Simulation summary

With GGA-PBE, we obtain for palmierite-type Ba3Nb2O8 (uniaxial strain ∥ [1-100]: +1.5%) a volume per atom of 18.0 Å³ per atom. As measured, unstrained Ba3Nb2O8 (R-3m) has a volume of 17.29 Å³/atom (diffraction).